When Pt (Fm-3m) is measured, the volume is 15.09 Å³/atom (diffraction). EAM (force field) predicts that Pt (Fm-3m) has a volume of 16 Å³/atom.

r2SCAN+rVV10 predicts that a two-dimensional (2D) nanosheet of Bi1 Sb1 Sn1 Te4 (R3m) (2 monolayers) (remark: doubtful) has an ionization energy of 4.8 eV.